Calculated properties

compound & symmetry & system & method & remark & result & measured \\
\hline
Sn3O4 & P21/c & - & HSE12s & - & calculated largest energy gap near the Fermi level 2.425 eV; calculated HOMO-LUMO energy gap ΔE$_{HL}$ 2.425 eV & Sn3O4 (P21/c): band gap = 2.61 eV (nanostructure, diffuse reflectance) \\
Hf3S3Se2Te & - & neutral S-on-Se antisite (site 1 of 2) in a sheet, 27-atom cell & hybrid DFT (HSE06) & - & calculated largest energy gap near the Fermi level 0.804 eV; calculated HOMO-LUMO energy gap ΔE$_{HL}$ 0.804 eV & - \\
Ga$_{3}$In$_{2}$As$_{3}$Sb$_{2}$ & I$\bar{4}$m2, no. 119 & neutral Ga-on-In antisite (GaIn), 30 atoms per supercell & hybrid DFT (HSE06) & - & calculated largest energy gap near the Fermi level 0.383 eV; calculated HOMO-LUMO energy gap ΔE$_{HL}$ 0.383 eV & - \\
Cu$_{2}$AgPS$_{4}$ & Pmn2$_{1}$, no. 31 & I-on-S substitution (IS) (site 2 of 3), 1 of 16 replaced & DFT (r2SCAN) & - & calculated largest energy gap near the Fermi level 0.372 eV; calculated HOMO-LUMO energy gap ΔE$_{HL}$ 0.372 eV & - \\
Ag2MnSnS4 & I-4 & Pb substituting for Sn, 1 in 4 & evGW@r²SCAN & - & calculated largest energy gap near the Fermi level 0.847 eV; calculated HOMO-LUMO energy gap ΔE$_{HL}$ 0.847 eV & undoped Ag2MnSnS4 (monoclinic): band gap = 2.0 eV \\
Ga$_{4}$BNP$_{4}$ & Cm, no. 8 & neutral P-site vacancy (VP) (site 1 of 4), 30 atoms per supercell & HISS & - & calculated largest energy gap near the Fermi level 1.120 eV; calculated HOMO-LUMO energy gap ΔE$_{HL}$ 1.120 eV; total spin magnetic moment of the cell 1 μ_B; largest local spin magnetic moment μ$_{spin}$ 0.191 μ_B & - \\
Ga$_{2}$Te$_{5}$ & I4/m, no. 87 & Ta-on-Ga substitution (TaGa), 1 of 8 replaced & SCAN+rVV10 & - & calculated largest energy gap near the Fermi level 0.583 eV; calculated HOMO-LUMO energy gap ΔE$_{HL}$ 0.022 eV & Ga2Te5 (I4/m): smallest direct gap = 1.36 eV (film, optical absorption corrected for scattering) \\
Hg$_{2}$Cd$_{3}$S$_{4}$Se & F222, no. 22 & Sb-on-Cd substitution (SbCd) (site 2 of 2), 1 of 9 replaced & hybrid DFT (HSE06) & - & calculated largest energy gap near the Fermi level 0.960 eV; calculated HOMO-LUMO energy gap ΔE$_{HL}$ 0.000 eV & - \\
orthorhombic SnMgN$_{2}$ & - & - & hybrid DFT (HSE06) & - & calculated largest energy gap near the Fermi level 2.279 eV; calculated HOMO-LUMO energy gap ΔE$_{HL}$ 2.279 eV & SnMgN2 (alloy, Fm-3m): band gap = 2.3 eV \\
AgTe$_{3}$I & Pmna, no. 53 & - & hybrid DFT (HSE06) & - & calculated largest energy gap near the Fermi level 1.900 eV; calculated HOMO-LUMO energy gap ΔE$_{HL}$ 1.900 eV & - \\
ZnCd$_{4}$STe$_{4}$ & Cm, no. 8 & Br-on-Te substitution (BrTe) (site 2 of 4), 1 of 12 replaced & DFT (r2SCAN) & - & calculated largest energy gap near the Fermi level 0.607 eV; calculated HOMO-LUMO energy gap ΔE$_{HL}$ 0.000 eV & - \\
SnCa$_{2}$O$_{4}$ & Pbam, no. 55 & Mo-on-Ca substitution (MoCa), 1 of 8 replaced & B3PW91 & doubtful: the moment doesn't fit the electron count, so bands are partly filled on this k-mesh & calculated largest energy gap near the Fermi level 2.462 eV; calculated HOMO-LUMO energy gap ΔE$_{HL}$ 0.000 eV; total spin magnetic moment of the cell 2.5 μ_B; largest local spin magnetic moment μ$_{spin}$ 2.127 μ_B & undoped SnCa2O4 (Pbam): band gap = 5.05 eV \\
Sr$_{2}$GeO$_{4}$ & P2$_{1}$/m, no. 11 & neutral Sr-site vacancy (VSr) (site 1 of 2), 28 atoms per supercell & DD-RSH-CAM & doubtful & calculated largest energy gap near the Fermi level 4.138 eV & - \\
HfY$_{2}$MgO$_{6}$ & P2$_{1}$/c, no. 14 & F-on-O substitution (FO) (site 3 of 3), 1 of 24 replaced & r²SCAN0 & - & calculated largest energy gap near the Fermi level 5.167 eV; calculated HOMO-LUMO energy gap ΔE$_{HL}$ 2.508 eV; total spin magnetic moment of the cell 1 μ_B; largest local spin magnetic moment μ$_{spin}$ 0.220 μ_B & - \\
YCuSTe & R-3m & Ag substituting for Cu, 12.5% Ag & PBEsol0 & - & calculated largest energy gap near the Fermi level 2.638 eV; calculated HOMO-LUMO energy gap ΔE$_{HL}$ 2.638 eV & - \\
GeSi$_{11}$ & P31m, no. 157 & neutral Si-site vacancy (VSi) (site 5 of 5), 36 atoms per supercell & hybrid DFT (HSE06) & - & calculated largest energy gap near the Fermi level 0.225 eV; calculated HOMO-LUMO energy gap ΔE$_{HL}$ 0.000 eV & - \\
MoSr$_{2}$O$_{5}$ & C2/m, no. 12 & - & r²SCAN0 & - & calculated largest energy gap near the Fermi level 4.772 eV; calculated HOMO-LUMO energy gap ΔE$_{HL}$ 4.772 eV & - \\
zircon-type VLuO$_{4}$ & - & - & DD-RSH-CAM & - & calculated largest energy gap near the Fermi level 6.056 eV; calculated HOMO-LUMO energy gap ΔE$_{HL}$ 6.056 eV & band gap = 3.8 eV (single crystal) \\
Hg$_{4}$CdSSe$_{4}$ & Imm2, no. 44 & neutral S self-interstitial (S$_{\mathrm{i}}$), 30 atoms per supercell & hybrid DFT (HSE06) & - & calculated largest energy gap near the Fermi level 0.595 eV; calculated HOMO-LUMO energy gap ΔE$_{HL}$ 0.595 eV & - \\
Cu$_{2}$SiS$_{3}$ & Cmc2$_{1}$, no. 36 & Ni-on-Cu substitution (NiCu), 1 of 12 replaced & r²SCAN+rVV10 & doubtful & calculated largest energy gap near the Fermi level 0.564 eV & undoped Cu2SiS3 (Cc): band gap = 2.56 eV (powder) \\
BeMgSe$_{2}$ & Cm, no. 8 & neutral Se-site vacancy (VSe) (next to 2 Be), 48 atoms per supercell & r²SCANh & - & calculated largest energy gap near the Fermi level 2.681 eV; calculated HOMO-LUMO energy gap ΔE$_{HL}$ 2.681 eV & - \\
AlGaBP$_{3}$ & P3m1, no. 156 & Ge-on-B substitution (GeB) (site 1 of 2), 1 of 6 replaced & WC & - & calculated largest energy gap near the Fermi level 0.216 eV; calculated HOMO-LUMO energy gap ΔE$_{HL}$ 0.000 eV & - \\
GaN & - & Re-on-Ga substitution (ReGa), 4.17% Re-doped & hybrid DFT (HSE06) & - & calculated largest energy gap near the Fermi level 2.457 eV; calculated HOMO-LUMO energy gap ΔE$_{HL}$ 0.759 eV & undoped GaN (P63mc): band gap = 3.44 eV (direct) \\
SnS$_{2}$ & I4$_{1}$/amd, no. 141 & Li-on-Sn substitution (LiSn), 1 of 8 replaced & DFT (r2SCAN) & - & calculated largest energy gap near the Fermi level 1.276 eV; calculated HOMO-LUMO energy gap ΔE$_{HL}$ 0.000 eV & SnS2 (P-3m1): band gap = 2.1 eV (n-type) \\
Al$_{2}$Ag$_{2}$STe$_{3}$ & C2, no. 5 & - & DFT (r2SCAN) & - & calculated largest energy gap near the Fermi level 1.706 eV; calculated HOMO-LUMO energy gap ΔE$_{HL}$ 1.706 eV & - \\
VY$_{3}$O$_{6}$ & R$\bar{3}$, no. 148 & N-on-O substitution (N$_{\mathrm{O}}$) (site 2 of 2), 1 of 24 replaced & hybrid DFT (HSE06) & doubtful & calculated largest energy gap near the Fermi level 3.004 eV & - \\
MoBaO$_{4}$ & I4$_{1}$/amd, no. 141 & S-on-O substitution (SO), 1 of 32 replaced & RS-DDH & - & calculated largest energy gap near the Fermi level 5.678 eV; calculated HOMO-LUMO energy gap ΔE$_{HL}$ 5.678 eV & undoped MoBaO4 (scheelite, I41/a): optical gap = 4.5 eV (powder, ball-milled 5 h at 500 rpm, crystallite size 24 nm, UV-Vis absorption) \\
Pb$_{3}$S$_{2}$Se & Cm, no. 8 & neutral Pb-site vacancy (VPb) (site 4 of 6), 36 atoms per supercell & hybrid DFT (HSE06) & - & calculated largest energy gap near the Fermi level 0.951 eV; calculated HOMO-LUMO energy gap ΔE$_{HL}$ 0.000 eV & - \\
β-Ga$_{2}$Se$_{3}$ & - & - & DFT-LDA & - & calculated largest energy gap near the Fermi level 0.988 eV; calculated HOMO-LUMO energy gap ΔE$_{HL}$ 0.988 eV & band gap = 2.28 eV (optical absorption edge) \\
OsLi$_{4}$H$_{6}$ & R$\bar{3}$c, no. 167 & - & r²SCAN+SOC & - & calculated largest energy gap near the Fermi level 2.857 eV; calculated HOMO-LUMO energy gap ΔE$_{HL}$ 2.857 eV & - \\
CrVO4-type VInO$_{4}$ & - & Se-on-vanadium substitution (Se$_{\mathrm{V}}$), 1 of 6 replaced & r²SCANh & - & calculated largest energy gap near the Fermi level 1.782 eV; calculated HOMO-LUMO energy gap ΔE$_{HL}$ 1.782 eV; total spin magnetic moment of the cell 1 μ_B; largest local spin magnetic moment μ$_{spin}$ 0.257 μ_B & - \\
Zn$_{5}$CdS$_{4}$Se$_{2}$ & Pm, no. 6 & neutral Se-on-S antisite (SeS) (site 3 of 4), 24 atoms per supercell & DFT-LDA & - & calculated largest energy gap near the Fermi level 1.508 eV; calculated HOMO-LUMO energy gap ΔE$_{HL}$ 1.508 eV & - \\